Benchmark for La2Co3 (Cmce)

Volume. Calculations give 19.05 Å³/atom with PET-OMat-S (machine-learned potential), 18.09 Å³/atom with GGA-PBEsol, 19.19 Å³/atom with GGA-PBE, 19.24 Å³/atom with MACE-MPA-0 (machine-learned potential) and 19.98 Å³/atom with r²SCAN. Measurements give 19.59 Å³/atom (diffraction).